With DFT-r2SCAN, we obtain for KIrTe2S6 (P-3, #147) a V/N of 30.3 Å³/atom.
With DFT-PBE, we obtain for layered perovskite cesium antimony bromide a calculated band gap Eg of 2.02 eV. Experiment gives it an optical gap of 2.31 eV (layered vacancy-ordered perovskite, powder, UV-vis reflectance).
Calculations on BaCaHf2O6 (I-42m) with DFT-r2SCAN yield a V/N of 13.7 Å³/atom.
With a learned potential, on a structure that the potential relaxed and DFT didn't, we obtain for CoCrPO5 (Pnma, #62) a volume of the MLFF-optimized structure without DFT optimization of 10.55 Å³/atom, an E_f (MLIP energy and geometry, not DFT-relaxed) of -2.230 eV atom⁻¹ and a ML-potential decomposition energy (negative if stable, structure relaxed by the potential and not by DFT) of 1 meV atom⁻¹.
With DFT-r2SCAN, we obtain for Ag7ZrF15 (Cm, #8) a ρ of 5.68 g/cm^3, a decomposition energy (negative if stable) of 19 meV atom⁻¹ and a cohesive energy of 3.56 eV atom⁻¹.
Calculations on RbW2O6 (Fd-3m) with DFT-r2SCAN yield a ρ of 6.67 g/cm^3, a decomposition energy (negative if stable) of 44 meV atom⁻¹, a cohesive energy of 6.06 eV atom⁻¹ and a DOS(EF) of 0.51 per eV per atom.
Calculations on K2LiTlCl6 (Fm-3m, #225) (gap: HSE06, wavelength: 589, thickness: 500) with r2SCAN+rVV10 with independent particles and HSE06's gap, at 589 nm yield a real part of the refractive index at 589 nm (provided the direct gap exceeds the photon energy) of 1.83 and an optical birefringence at λ = 589 nm (provided ħω is below the direct bandgap) of 0.000.
With r2SCAN0, we obtain for CsPF6 (cesium hexafluorophosphate) (R-3m, #166) a ΔHf of -3.14 eV atom⁻¹. When CsPF6 (Fm-3m) is measured, the formation enthalpy is -2379 kJ/mol (298 K).
With DFT-HSE06, we obtain for LuMg2AlTe5 (R-3m) a calculated smallest valence-to-conduction band separation at the same k-point of 1.00 eV.
With DFT-r2SCAN, we obtain for AgBa2WO6 (C2/m, #12) a ρ of 7.47 g/cm^3, a decomposition energy (negative if stable) of 42 meV atom⁻¹ and a cohesive energy of 5.55 eV atom⁻¹.
Calculations on Zr6Cu16Al7 (Fm-3m, #225) with DFT-r2SCAN yield a V/N of 14.4 Å³/atom.
With DFT-PBE, we obtain for Ca4As3 (I-43d, #220) (non-spin-polarized) a ΔHf of -1.13 eV atom⁻¹.
Calculations on NaCl3 (sodium trichloride) (R-3m, #166) with DFT-r2SCAN yield a ΔHf of -1.04 eV atom⁻¹.
With r2SCAN+rVV10, we obtain for scheelite-type sodium periodate a V/N of 13.5 Å³/atom. As measured, NaIO4 (I41/a) has a volume of 14.18 Å³/atom (diffraction).
With r2SCAN+rVV10, we obtain for PbGeF4 (P4/nmm, #129) a calculated band gap Eg of 4.08 eV.
With DFT-r2SCAN, we obtain for Zr3Ti2Pt3 (P63/mcm, #193) a ΔHf of -0.96 eV atom⁻¹.
With r2SCAN+rVV10, we obtain for CsBrCl2 (cesium dichlorobromide) (R-3m, #166) a V/N of 31.8 Å³/atom.
With r2SCAN+rVV10, we obtain for GdSb2 (Cmce, #64) a shear elastic modulus of 34 GPa and a Young's modulus E of 87 GPa.
Calculations on NiSi2 (Fm-3m) with DFT-PBE yield a V/N of 13.5 Å³/atom. In the lab, NiSi2 (Fm-3m) shows a volume of 13.17 Å³/atom (diffraction).
With DFT-r2SCAN, we obtain for La2AlO3N (P4/nmm, #129) a calculated band gap Eg of 1.95 eV.
Calculations on SrTa2O6 (strontium metatantalate) (P-31m, #162) with DFT-r2SCAN yield a net magnetization of 0.00 Bohr magnetons per atom.
With DFT-r2SCAN, we obtain for Nb4Ni2N (Fd-3m, #227) a V/N of 13.9 Å³/atom.
With DFT-r2SCAN, we obtain for NaLaO2 (sodium lanthanum oxide) (I41/amd, #141) a ρ of 4.90 g/cm^3, a decomposition energy (negative if stable) of -80 meV atom⁻¹ and a cohesive energy of 5.56 eV atom⁻¹.
Calculations on La2CuSbS5 (Ima2, #46) with r2SCAN+rVV10 yield a ΔHf of -1.43 eV atom⁻¹.
With DFT-PBE, we obtain for Cr3GeN (P-421m, #113) a bulk modulus of 180 GPa.
With DFT-HSE06, we obtain for CsLa2CuSe6 (C2/c, #15) a calculated smallest valence-to-conduction band separation at the same k-point of 1.61 eV.
With DFT-r2SCAN, we obtain for Sr3CaTiO6 (R-3c, #167) (species: O2) an O2 release energy of 11.38 eV per molecule and a first-stage gravimetric O2 release capacity of 6.0 %.
Calculations on Sr4GeO6 (R-3c) with DFT-HSE06 yield a V/N of 14.5 Å³/atom.
Calculations on CdMnI4 (C2/m) with r2SCAN+U+rVV10 yield a V/N of 35.0 Å³/atom.
With r2SCAN+rVV10, we obtain for Ag2Te4IBr (P1, #1) a ΔHf of -0.18 eV atom⁻¹.
Calculations on KCuThS3 (Cmcm) with DD-r2SCANH with spin-orbit coupling yield an offset of the lowest direct gap above the band gap computed with DD-r²SCANH of 0.04 eV.
With DFT-PBEsol, we obtain for NiFe2Se3 (Pmmn, #59) a net magnetization of 0.00 Bohr magnetons per atom.